Computed values

Pt3S3Se2Te in #156, -3% biaxial strain parallel to (0001); r2SCAN+D3(BJ); density of states within about 0.2 eV of the Fermi energy 0.098 states/eV per atom; E_strained − E_unstrained 20.31 meV/atom; average in-plane stress (tensile positive) -5.276 GPa
Al2FeInRh4 in #123; GGA-PBEsol (remark: not the ground state); density of states within about 0.2 eV of the Fermi energy 0.576 states/eV per atom; spin polarization ratio near the Fermi energy -61.19 %; modulus of rigidity (Hill average) 81.04 GPa; Hill-averaged Young's modulus 214.8 GPa; C11 326.2 GPa; C12 121.8 GPa
36H-silicon carbide, +6.75% shear, axes [0001] and [11-20]; GGA-PBEsol; E_strained − E_unstrained 23.27 meV/atom; shearing stress (τ) 10.62 GPa
C6H6O7 in #19, under 1 GPa; rVV10; volume per atom 8.9 Å³/atom [experiment: C6H6O7 (P212121) at ambient pressure: volume = 9.64 Å³/atom (292 K, diffraction)]